r²SCAN predicts that TiCo2Ge (titanium cobalt germanide) (No. 225) has a theoretical density of 8.099 g/cm³, an average distance from each atom to its closest neighbor of 2.513 Å, a lattice parameter a of 5.804 Å and a mean distance between the germanium site and the 8 closest atoms of 2.513 Å. When it is measured, a = 5.807 Å.